Simulation summary

| Crystal | Symmetry | System | lab value | Theory | Calculated band gap Eg [eV] |
|---|---|---|---|---|---|
| La4Hf3O12 | R-3 | - | - | DFT (PBEsol) | 4.25 |
| GaInZn4O7 | P63/mmc, no. 194 | +1.2% biaxial strain parallel to (0001) | GaInZn4O7 (amorphous): optical gap 2.85 eV (298 K, nominal target composition, film Zn content differs, Tauc plot) | DFT (PBE) | 0.96 |
| Cs2AgAuI3Cl3 | Amm2 | Amm2 order with 67% unlike pairs | - | DFT (PBE) | 0.73 |
| 1T-SnSe2 | - | - | band gap 1.0 eV (1T layered hexagonal (trigonal), optical absorption) | r2SCAN meta-GGA | 0.62 |